Calculated properties

Crystal, Space group, System, Theory, Remark, Magnetic moment [Bohr magnetons per atom], experiment
MnO2, No. 225, -, HSE06, -, 1.00, -
Sr2RuSnO6, No. 87, [100] axis strained uniaxially by -2.4%, PBE, not the ground state, 0.20, -
CdMnSe2, No. 12, biaxially strained by +1% in the (010) plane, PBE, -, 0.00, -
RuCo5, P2/m, -0.5% uniaxial strain along [010], revPBE, -, 1.43, -
WVS4, No. 187, using the WMoS4 cell parameters, PBE+D3(BJ), -, 0.13, -
IrRh2Co9, P-62m, "+2.25% biaxial strain in the (0001) plane, other dimensions held", PBE, -, 1.44, -
Fe3PtSeTe3, No. 156, -, PBEsol, doubtful, 0.56, -
FePt, No. 221, -, PBE, not the ground state, 1.72, FePt (P4/mmm): saturation moment per atom 1.7 μB (magnetization)
BaNiF4, No. 36, -, LAK, -, 0.33, -
FeNiB2, Imma, "+4.5% biaxial strain in the (001) plane, other dimensions held", LDA, -, 0.18, -
Fe4SbAs, No. 99, "(110) biaxial strain, ε_∥ = -3.6%, ε_⊥ = 0", PBEsol, -, 1.07, -
TiSTe, No. 187, -, HSE06, -, 0.12, -
Li4Eu7Hg4Ge10, Cmmm, -, PBE+U, -, 1.98, -
rutile VO2, P42/mnm, spins alternating (101) planes, PBEsol, -, 0.00, -
Mo4AlSe8, No. 216, -, PBE, -, 0.00, -
VCrCl6, -, "nanosheet, in-plane uniaxial ε = +1%, ⊥ shortest lattice translation", PBEsol, -, 0.62, -
Gd3FeTl10, No. 47, -, PBE+U, -, 1.44, -
Mn3Al, No. 139, "(001) biaxial strain, ε_∥ = +2%, ε_⊥ = 0", r2SCAN, -, 0.52, -
rhombohedral double perovskite Ba2LaIrO6, -, biaxially strained by +1.2% in the (0001) plane, rSCAN, -, 0.20, -
Li3Co3VO8, No. 12, -, r2SCAN, -, 0.07, -
K3Co2O4, No. 63, -, PBE+U, -, 0.33, -
Ti3Ru2Al3, No. 25, [100] axis strained uniaxially by -1.6%, PBEsol, -, 0.00, -
Hf2CoNiSi2, No. 160, "+1% [0001] uniaxial strain, lateral dimensions fixed", revTPSS, -, 0.15, -
MnPtGe, No. 194, -, LDA, -, 1.14, "MnPtGe (P-62c): saturation moment per atom 1.1 μB (powder, 1.8 K, SQUID magnetometry)"